alpha-SnSe in Pnma
functional: LDA
harmonic mean of the directional hole effective masses: 0.194 m_e
measured: hole mass = 0.15 m_e (orthorhombic, density-of-states)

trigonal GePbCSn in P3m1
functional: GGA-PBEsol
remark: doubtful
DOS within ~0.2 eV of EF: 0.251 states/eV per atom

cubic Ti4PdPt3Ge4 in P-43m
functional: GGA-PBEsol
V/N: 17.2 Å^3/atom

trigonal TaReS4 in P-3m1, at 6 GPa
functional: LDA
DOS within ~0.4 eV of EF: 0.701 states/eV per atom

SiO2 in Ima2, +2% uniaxial strain along [100]
functional: non-SCC DFTB (tight binding)
E(ε) − E(0): 0.852 meV/atom
longitudinal stress in uniaxial tension (+) or compression (−): 0.882 GPa

zincblende InP in F-43m
functional: LDA
V/N: 24.6 Å^3/atom
measured: volume = 25.03 Å³/atom (diffraction)

rhombohedral SrAg2ZrSn2 in R3m
functional: GGA-PBEsol
DOS within ~0.2 eV of EF: 0.198 states/eV per atom

trigonal GePbC2 in P3m1
functional: r²SCAN
DOS within ~0.2 eV of EF: 0.242 states/eV per atom
average electron speed at the Fermi level: 5.362 10⁵ m/s

γ′-Ni3Al in Pm-3m, +2.4% uniaxial strain along [001]
functional: GGA-PBEsol
total magnetic moment per atom: 0.16 Bohr magnetons per atom
measured: unstrained Ni3Al (L12, Pm-3m): saturation moment per atom = 0.0575 μB

PbMgS2 in P3m1
functional: PET-OMat-S (machine-learned potential)
softest optical mode frequency at q = 0 (negative if unstable): 39.18 1/cm

tetragonal ordered InP0.5Sb0.5 in P-4m2
functional: MACE-MPA-0 (machine-learned potential)
V/N: 31.2 Å^3/atom

orthorhombic In2AlNAs2 in Imm2, +1.2% [001]/[010] shear strain
functional: LDA
calculated band-gap energy: 0.00 eV

Nb2MoReSeS7, freestanding sheet, in-plane strain: -1.5%, biaxial
functional: revPBE
DOS within ~0.2 eV of EF: 0.390 states/eV per atom

monoclinic CoRuNi2Si4 in Pm
functional: TPSS
total magnetic moment per atom: 0.05 Bohr magnetons per atom

hexagonal GaAs in P6_3/mmc
functional: GFN1-xTB (tight binding)
V/N: 19.8 Å^3/atom
measured: GaAs (F-43m): volume = 22.59 Å³/atom (diffraction)

4H-SnS2
functional: PBE+D3
calculated smallest valence-to-conduction band gap at the same k-point: 1.324 eV
measured: SnS2 (P-3m1): smallest direct gap = 2.88 eV (optical measurement)